Simulation summary

According to HSE06, cubic STO has a calculated bandgap of 3.24 eV. Measurements on SrTiO3 (Pm-3m) find a band gap of 3.2 eV (298 K). At the PBE level, ordered CdS0.2Se0.4Te0.4 [R3m, #160] (-3% biaxial strain in the (0001) plane) shows a calculated bandgap of 0.00 eV. According to GW (G0W0@PBEsol), ordered Si0.5Ge0.5 [Cm, #8] has a calculated bandgap of 0.93 eV. In experiments on Si0.5Ge0.5 (alloy, amorphous), the optical gap is 1.45 eV (film, hydrogenated a-Si,Ge:H, about 50 at.% Ge, glow discharge, Tauc plot). According to revPBE+D3(BJ), 21R-silicon carbide (+6.75% shear strain between [11-20] and [1-100]) has a calculated bandgap of 1.27 eV. In experiments on unstrained SiC (21R, R3m), the band gap is 2.86 eV (exciton energy gap, at 4.2 or 6 K). According to WC, ordered Sn0.5Ge0.25Si0.25O2 [Cmm2, #35] has a calculated bandgap of 1.42 eV. According to PBE, Pb2SnTiO6 [Amm2, #38] has a calculated bandgap of 1.98 eV. According to TPSS, K2AgI3 [P-3m1, #164] has a calculated bandgap of 2.76 eV. According to HSE06@PBE, ordered Sn0.5Ge0.5S [P4/nmm, #129] has a calculated bandgap of 0.55 eV. At the PBE0@PBE level, CaMgPI [R3m, #160] (on the lattice of CaMgPBr) shows a calculated bandgap of 3.36 eV. At the HSE06 level, SnPtS3Se [P3m1, #156] (remark: doubtful: the step to a band edge, which was taken from another method's bands, may not hold here) shows a calculated bandgap of 1.15 eV. According to PBEsol, Bi3SbSe3Te3 [Cm, #8] (remark: doubtful: the gap is so narrow that the bands may be crossed or inverted) has a calculated bandgap of 0.05 eV. According to PBE, zincblende mercuric telluride (+1.6% uniaxial strain along [110], other dimensions held) has a calculated bandgap of 0.00 eV. When unstrained HgTe (F-43m) is measured, the band gap is 0.0 eV (300 K). At the HSEsol level, OsRu3P8 [C2/m, #12] shows a calculated bandgap of 1.16 eV. According to GW (G0W0@PBE), ordered W0.5Mo0.5Se2 [P-6m2, #187] (+4.5% biaxial strain in the (0001) plane, other dimensions held) (remark: doubtful: the result may have an error that comes from the set-up or the analysis) has a calculated bandgap of 0.60 eV. In experiments on W0.5Mo0.5Se2 (monolayer, P63/mmc), the optical gap is 1.57 eV (monolayer, 300 K, photoluminescence). According to PBEsol, beta-yttrium pyrosilicate [C2/m, #12] (+3% biaxial strain in the (001) plane, other dimensions held) has a calculated bandgap of 4.50 eV. At the GW (G0W0@PBE) level, wurtzite beryllia [P63mc, #186] (+3% uniaxial strain along [0001], other dimensions held) shows a calculated bandgap of 9.91 eV. In the lab, unstrained BeO (P63mc) shows a band gap of 10.6 eV. At the WC level, CdSnF6 [R-3, #148] shows a calculated bandgap of 3.82 eV. At the PBE level, α-gallium(III) oxide shows a calculated bandgap of 2.76 eV. When it is measured, the band gap is 5.1 eV (α, corundum). According to PW91, Pb2SiN4 [Pm] has a calculated bandgap of 0.00 eV. According to HSE06@PBE, orthorhombic germanium monoselenide has a calculated bandgap of 1.11 eV. When it is measured, the band gap is 1.2 eV (optical). At the rev-vdW-DF2 level, ordered Hf0.5Zr0.5O2 [P-4m2, #115] (+2% biaxial strain in the (001) plane, other dimensions held) shows a calculated bandgap of 3.95 eV. At the HSE06@PBE level, LiInO2 (lithium indium oxide) [P4/nmm, #129] (+1.5% biaxial strain in the (001) plane) shows a calculated bandgap of 2.68 eV. Experiment gives unstrained LiInO2 (tetragonal, I41/amd) a band gap of 4.0 eV (powder, UV-vis diffuse reflectance). According to PBE, ordered Mg0.5Zn0.5O [I-42d, #122] (+1% biaxial strain in the (100) plane, other dimensions held) has a calculated bandgap of 2.00 eV. When Mg0.5Zn0.5O (alloy) is measured, the band gap is 4.5 eV (film, metastable solid solution). According to HSE06@PBE, trigonal GST-147 (+1% biaxial strain in the (0001) plane) (remark: doubtful: the step to a band edge, which was taken from another method's bands, may not hold here) has a calculated bandgap of 0.21 eV. In experiments on GeSb4Te7 (amorphous), the optical gap is 0.5 eV (film, optical transmission).